At the DFT (PBE) level, a sheet of MoSeTe (+1.5% uniaxial strain in its plane, at right angles to a shortest lattice vector) shows a mean nearest-neighbor separation of 2.615 Å, a thickness between the outermost atoms of 3.468 Å, a minimum first-shell coordination distance d_min of Mo of 2.560 Å, a longest Mo–neighbour distance in the first coordination sphere of 2.735 Å and an in-plane transverse strain of -0.316 %.
At the DFT (PBE) level, Cd6S3Se2Te (No. 157) (uniaxially strained by -1.5% along [1-100]) shows a lattice constant a of 7.441 Å, a c of 7.117 Å, a volumetric mass density of 5.085 g/cm^3, a mean nearest-neighbor separation of 2.611 Å, a minimum first-shell coordination distance d_min of Cd of 2.569 Å and a longest Cd–neighbour distance in the first coordination sphere of 2.845 Å.
As measured, Ta3N5 (Cmcm) has a = 3.893, b = 10.264, c = 10.264 Å (diffraction, on the paper's own axes). As measured, unstrained Ta3N5 (Cmcm) has a density of 9.85 g/cm³. According to DFT (PBE), Ta3N5 (Cmcm) (+1.6% biaxial strain in the (001) plane) has a lattice constant a of 3.969 Å, a b-axis lattice constant of 10.48 Å, a c of 10.23 Å, a volumetric mass density of 9.573 g/cm^3, a mean nearest-neighbor separation of 2.029 Å and a minimum first-shell coordination distance d_min of N of 1.977 Å.
At the DFT (PBEsol) level, HfTiCN (No. 8) (uniaxially strained by -0.75% along [010]) shows a longest Ti–neighbour distance in the first coordination sphere of 2.256 Å and a strain averaged over the two transverse directions of 0.163 %.
According to SCAN, Li6CS (P-6m2) has a formation enthalpy of -0.4 eV atom⁻¹.
In experiments on CsI (Pm-3m), the bulk modulus is 12.6 GPa (295 K, average of room-temperature measurements in Landolt-Börnstein). According to MS2, CsCl-type CsI (Pm-3m) has a bulk modulus B of 12 GPa.
According to r2SCAN meta-GGA, FeCdO2 (No. 123) has a density of states within about 0.2 eV of the Fermi energy of 0.349 states/eV per atom, an average Fermi velocity of 3.835 10⁵ m/s, a DOS spin polarization near EF of -63.67 % and a largest local magnetic moment (spin contribution) of 3.404 Bohr magnetons.
At the DFT (PBE) level, OsK2H5Br (No. 107) (remark: not the ground state) shows a magnetic moment of 0.2 μ_B/atom.
At the PET-MAD-S 1.6 (machine-learned potential) level, Li2PbPSb (P4mm) (remark: without LO-TO splitting) shows a highest optical phonon frequency at Γ of 404 1/cm.
At the DFT (PBEsol) level, Ga4P3As (No. 8) shows a volumetric mass density of 4.478 g/cm^3, a mean nearest-neighbor separation of 2.362 Å, a lattice constant a of 12.88 Å, a b-axis lattice constant of 3.886 Å, a c of 6.724 Å and a lattice angle β of the conventional cell of 100.1 deg.
According to PET-OMAD-S (machine-learned potential), Cs2GeBrI5 (No. 107) has a formation enthalpy of -1.0 eV atom⁻¹.
At the DFT (PBEsol) level, MoWN2 (No. 164) (+2% biaxial strain parallel to (11-20), zero out-of-plane strain) shows a density of states within about 0.2 eV of the Fermi energy of 0.468 states/eV per atom, an average Fermi velocity of 7.035 10⁵ m/s, a ΔE vs. the undeformed cell of 21.83 meV per atom and an average in-plane normal stress (+ tensile, − compressive) of 17.87 GPa.
At the HSE06@PBE level, CdZnGa4O8 (F-43m) shows a calculated minimum vertical band gap of 3.333 eV.
At the DFT (PBEsol) level, SnIn5AgCo (No. 99) (at 1.5 gigapascals) shows a magnetic moment of 0.1 μ_B/atom.
At the DFT (PBEsol) level, NaEuHfWO6 (F-43m) shows a largest local magnetic moment (spin contribution) of 6.725 Bohr magnetons.
According to DFT (PBE), TaAlSr2O6 (No. 123) has a V/N of 12 Å3/atom.
According to DFT (PBEsol), Mg2Cd2Te3Se (C2) (-0.5% biaxial strain in the (001) plane) has a longest Se–neighbour distance in the first coordination sphere of 2.667 Å and an out-of-plane strain ε⊥ for the (001) orientation of 0.596 %.
At the DFT-LDA level, Ge3Si3N8 (No. 6) shows a formation enthalpy of -0.8 eV atom⁻¹.
According to EAM (force field), AlCuTi2 (No. 47) (strained +3% in shear between [001] and [100]) (remark: doubtful: it relaxed to a cell whose proportions differ from the given one's by over 8%) has a ΔE vs. the undeformed cell of 0.969 meV per atom and a shear stress of 0.634 GPa.
According to r2SCAN meta-GGA, NbTaLi2O6 (No. 25) has a formation enthalpy of -2.8 eV atom⁻¹.
When InN (P63mc) is measured, the volume is 15.39 Å³/atom (diffraction). According to CHGNet 0.3.0 (machine-learned potential), rock-salt InN has a V/N of 13 Å3/atom.
According to SevenNet-0 (machine-learned potential), AgRbF3 (No. 221) (uniaxially strained by -0.5% along [111]) has a lowest optical phonon frequency at Γ (imaginary shown as negative) of 65.82 1/cm.
At the DFT (PBEsol) level, RhRu2 (No. 15) (+2.4% [001] uniaxial strain, lateral dimensions fixed) shows a density of states within about 0.2 eV of the Fermi energy of 0.907 states/eV per atom.
At the revTPSS level, Cu2Sc (No. 191) (at 3 gigapascals) shows a density of states within about 0.2 eV of the Fermi energy of 0.718 states/eV per atom and an average Fermi velocity of 4.544 10⁵ m/s.
According to PBE+U, Eu3Pd4Ag2Sb5 (Pmmn) has a magnetic moment of 1.5 μ_B/atom.
According to SevenNet-0 (machine-learned potential), ScInN2 (No. 156) has a V/N of 15 Å3/atom.
According to rVV10, tetragonal FeTe (P4/nmm) has a calculated band gap of 0.0 eV.
According to SevenNet-0 (machine-learned potential), Fe2Y (No. 227) has a formation enthalpy of -0.1 eV atom⁻¹.
According to DFT (PBE), KMnH3 (Pm-3m) (spins alternating (110) planes) has a largest local magnetic moment (spin contribution) of 4.095 Bohr magnetons.
At the rev-vdW-DF2 level, MoPF (No. 187) shows a volumetric mass density of 5.433 g/cm^3, a mean nearest-neighbor separation of 2.381 Å, a lattice constant a of 2.845 Å, a c of 12.72 Å and a first-shell ⟨d⟩ at the Mo site of 2.536 Å.
According to PET-OMat-S (machine-learned potential), 15R-ZnS (R3m) has a structural energy difference relative to the P63mc form of 0.94 meV per atom.
At the DFT (PBE) level, GaTlZnO4 (No. 160) shows a lowest optical phonon frequency at Γ (imaginary shown as negative) of 71.44 1/cm.